## AlLu₃O₆ (space group Cmc2₁), biaxially strained by +3.6% in the (100) plane
GGA-PBEsol results
V/N: 12.9 Å^3/atom

## Sr₃SiO (space group Pnma)
MACE-MPA-0+D3(BJ) (machine-learned potential) results
V/N: 24.8 Å^3/atom
experimental value: volume 25.54 Å³/atom (diffraction)

## GaCu₄Zr (space group F4̄3m)
HSE results
V/N: 14.0 Å^3/atom

## C₈H₁₀P₂ (space group P2₁/c)
r2SCAN+D3(BJ) results
V/N: 11.0 Å^3/atom

## Ni₆Pt₆CoMn (space group Cm)
GGA-PBEsol results
V/N: 12.9 Å^3/atom

## ScGe₃BiTe₆ (space group R3m), at 2 gigapascals
r2SCAN+rVV10 results
V/N: 28.1 Å^3/atom

## NbSeS (space group P3̄m1), P3̄m1 configuration, 38% heteroatomic pairs
GFN1-xTB (tight binding) results
V/N: 16.1 Å^3/atom

## Al₆AuCuLa₆Si₄ (space group P6̄2m)
GGA-PBEsol results
V/N: 21.6 Å^3/atom

## Sn₆AgNi (space group P3)
r²SCAN results
V/N: 24.3 Å^3/atom

## Ga₂Fe₂O₅ (space group P3̄m1), NSP calculation
r2SCAN+rVV10 results
V/N: 10.2 Å^3/atom

## Ta₄Zr₂TiHfGe₄ (space group P4mm), -2% uniaxial strain parallel to [100]
PET-MAD-S 1.6 (machine-learned potential) results
V/N: 18.2 Å^3/atom

## β-CuCNS (space group R3m), -0.8% uniaxial strain parallel to [112̄0]
HSE results
V/N: 17.9 Å^3/atom
experimental value: unstrained CuCNS (Pbca): volume 16.53 Å³/atom (diffraction)